Calculated properties

Task: estimate the DFT-PBEsol result for monoclinic RbHSe (P21/m, #11) (remark: without LO-TO splitting).
Answer: highest zone-center phonon frequency 2277 cm⁻¹

Q: What does rigid-ion Morse (force field) give for orthorhombic TiGeO4 (Cmmm, #65)?
A: The volume is 10 Å³ per atom.

Task: estimate the rigid-ion Morse (force field) result for trigonal ZnO (P3m1, #156) (biaxially strained by +1.2% in the (0001) plane).
Answer: volume 12 Å³ per atom
When unstrained ZnO (P63mc) is measured, the volume is 11.90 Å³/atom (293 K, diffraction).

Q: What does SevenNet-0 (machine-learned potential) give for monoclinic Ga2Se3 (-0.5% axial strain in the [010] direction)?
A: The volume is 26 Å³ per atom.
In experiments on unstrained Ga2Se3 (Cc), the volume is 24.56 Å³/atom (diffraction).

Task: estimate the MACE-MPA-0 (machine-learned potential) result for monoclinic HfTi3S8 (C2/m, #12) (remark: doubtful: it relaxed to a cell whose proportions differ from the given one's by over 8%).
Answer: volume 20 Å³ per atom

Q: What does PET-OMAD-S+D3(BJ) (machine-learned potential) give for monoclinic C6H21GaN3P (Cc, #9)?
A: The lowest optical phonon at the zone centre (negative if imaginary) is 24.38 cm⁻¹.

Task: estimate the mBEEF result for orthorhombic Sn4S3Te (Amm2, #38).
Answer: volume 27 Å³ per atom

Task: estimate the DFT-PBEsol result for La3Ag3Sb4 (I-43d).
Answer: mean electron effective mass 0.28 electron masses

Task: estimate the LAK result for W3VMn8 (P3m1) (+2.4% biaxial strain in the (0001) plane).
Answer: calculated band gap 0.0 eV

Q: What does DFT-HSE06 give for tetragonal CsInSe (P4/nmm, #129)?
A: The calculated band gap is 1.0 eV.

Q: What does DFT-PBEsol give for PdHgIn4 (P4/mmm) (on the lattice of PdZnIn4)?
A: The density of states within about 0.2 eV of the Fermi level is 0.338 states/eV per atom, the shear modulus (Hill average) is 25.98 GPa, the Young's modulus (Hill average) is 71.28 GPa, the elastic constant C11 is 133.4 GPa, the elastic constant C12 is 73.07 GPa and the elastic constant C13 is 76.18 GPa.

Q: What does DFT-r2SCAN give for IrNi6Au (P4/mmm) (on the lattice of IrNi6Cu)?
A: The mean distance to the nearest neighbour is 2.481 Å and the mean distance from the Au site to its 12 nearest neighbours is 2.534 Å.